Computed values

Crystal; Space group; Case; Functional; Remark; Result; lab value
monoclinic RbKCaSnO₄; P2/m, no. 10; -3% biaxial strain in the (001) plane; HSE06; -; calculated band gap 4.03 eV; -
orthorhombic strontium peroxide (SrO₂); Cmcm, no. 63; on the lattice of CaO2; DD-r²SCANH; -; calculated minimum vertical band gap 6.841 eV; -
rocksalt barium telluride; -; -; r2SCAN; -; calculated band gap 2.00 eV; -
Pt3Cu; P63/mmc; -; HSEsol+SOC; -; calculated band gap 0.00 eV; -
tetragonal Hf₅BN₄; I4/m, no. 87; -; r²SCAN+rVV10+SOC; -; calculated band gap 0.00 eV; -
tetragonal CdMnP; P4/nmm, no. 129; -; HSE06; -; V/N 18.3 Å3/atom; -
tetragonal ordered AlAs₀.₈Sb₀.₂; I4̄, no. 82; -1.6% uniaxial strain along [001]; HSE06; -; calculated band gap 1.87 eV; -
B2 PdIn; -; -; LDA; -; "average DOS within approximately ±0.2 eV of the Fermi level 0.335 states/eV per atom; ⟨vF⟩ 10.26 10⁵ m/s; total-energy difference E − E_P213 14.43 meV per atom"; -
cubic TaFeAuAl; F4̄3m, no. 216; -; r2SCAN; not the ground state; V/N 15.5 Å3/atom; -
thortveitite-type In2Ge2O7; C2/m; -; BEEF-vdW; -; enthalpy of formation -1.65 eV atom⁻¹; -
orthorhombic LiAuO₂; Cmcm, no. 63; -; PET-OMat-S (machine-learned potential); without LO-TO splitting; maximum zone-center phonon frequency (no LO-TO splitting) 581 cm^-1; -
rhombohedral In₃Ga₂As₄Sb; R3m, no. 160; +2% biaxial strain in the (0001) plane, other dimensions held; MACE-MPA-0 (machine-learned potential); -; "strain energy 7.690 meV per atom; average in-plane stress (tensile positive) 2.073 GPa"; -
TiNb2CN2; P-3m1; -; AM05; -; average DOS within approximately ±0.2 eV of the Fermi level 0.430 states/eV per atom; -
orthorhombic CsRbLi₂Hg₂Te₄; Cmm2, no. 35; -; r2SCAN; -; "mass density 5.252 g/cc; mean nearest-neighbor separation 2.949 angstrom; cell length a 6.642 angstrom; cell parameter along the b axis 15.78 angstrom; cell length c 6.903 angstrom; average distance from Cs to its 16 nearest neighbors 4.274 angstrom"; -
cubic MnGa; P2₁3, no. 198; -; LDA; -; "average DOS within approximately ±0.2 eV of the Fermi level 0.877 states/eV per atom; spin polarisation of the electronic states near the Fermi level -51.46 %; max. atomic spin moment ms 3.110 μ_B"; -
rhombohedral Al₂NP; R3m, no. 160; -1.2% biaxial strain in the (0001) plane; HSE06+D3(BJ); -; V/N 14.2 Å3/atom; -
anticotunnite lithia; -; -1.2% biaxial strain in the (001) plane; PET-OMAD-S (machine-learned potential); -; V/N 7.5 Å3/atom; unstrained Li2O (Fm-3m): volume = 8.19 Å³/atom (diffraction)
tetragonal V₂CuSi; P4/mmm, no. 123; -; PBEsol; -; V/N 12.2 Å3/atom; -
tetragonal Rb₃TlCl₄; I4/mmm, no. 139; +1.5% biaxial strain in the (100) plane; DD-RSH-CAM; -; calculated minimum vertical band gap 6.618 eV; -
Na2AgCl3; Immm; -; PET-OMat-S+D3(BJ) (machine-learned potential); -; enthalpy of formation -1.58 eV atom⁻¹; -
tetragonal InAl₄N₃As₂; I4̄m2, no. 119; -; PET-OMAD-S (machine-learned potential); -; enthalpy of formation -0.68 eV atom⁻¹; -
tetragonal MgAl₂GeN₄; I4̄2m, no. 121; -; N12; -; "elastic constant C33 250.0 GPa; elastic constant C44 167.1 GPa; ν (Hill average) 0.261; longitudinal wave velocity of the polycrystalline aggregate 9.108 km/s; transverse sound velocity vt of the polycrystalline aggregate 5.179 km/s; Debye temperature from elastic constants 776.9 K"; -
TiAg2Al3; Pm; -; r2SCAN; -; "mass density 5.863 g/cc; mean nearest-neighbor separation 2.692 angstrom; cell length a 4.399 angstrom; cell parameter along the b axis 3.136 angstrom; cell length c 7.243 angstrom; β (conventional cell) 102.4 °"; -
B2 ScZn; Pm-3m; -; PBEsol; -; enthalpy of formation -0.39 eV atom⁻¹; formation enthalpy = -83 kJ/mol (298 K, high-temperature direct synthesis calorimetry)
rhombohedral CrGeS₂; R3̄m, no. 166; -; r2SCAN; not the ground state; calculated band gap 0.00 eV; -
tetragonal ZrVW₂; P4/mmm, no. 123; on the lattice of NbVW2; PBEsol; -; "lowest optical phonon frequency at Γ (imaginary shown as negative) 95.08 cm^-1; phonon-limited in-plane resistivity ρab at 300 K 14.42 uOhm cm; c-axis resistivity due to electron-phonon scattering at 300 K 17.29 uOhm cm; electron-phonon coupling constant λ 0.820; conduction-electron mean free path at 300 K 3.899 nm"; -
InAlP2; P3m1; at 4 GPa; r2SCAN; -; "lowest optical phonon frequency at Γ (imaginary shown as negative) 74.70 cm^-1; average κL at 300 K 44.03 W m⁻¹ K⁻¹; κ_lat ⊥ c at 300 K 49.95 W m⁻¹ K⁻¹; κL along the c axis at 300 K 32.20 W m⁻¹ K⁻¹; directionally averaged lattice thermal conductivity at 300 K without isotope scattering 44.20 W m⁻¹ K⁻¹"; -
V3Ru; Immm; -; r2SCAN; -; lowest optical phonon frequency at Γ (imaginary shown as negative) 195.1 cm^-1; -
tetragonal HfPd₅Al; P4/mmm, no. 123; -; HSE12s; -; calculated band gap 0.00 eV; -
tetragonal Mg₂PbSiAs₄; I4̄, no. 82; -; HISS; -; V/N 25.8 Å3/atom; -
tetragonal Cs₃AuBr₂; I4/mmm, no. 139; -; PET-MAD-S 1.6+D3(BJ) (machine-learned potential); -; "Voigt–Reuss–Hill shear modulus 5.95 GPa; VRH Young's modulus 15.24 GPa; elastic constant C11 19.38 GPa; elastic constant C12 13.37 GPa; elastic constant C13 1.83 GPa; elastic constant C33 31.45 GPa"; -
orthorhombic Ca₃In₂Al; Cmmm, no. 65; -; rev-vdW-DF2; -; enthalpy of formation -0.42 eV atom⁻¹; -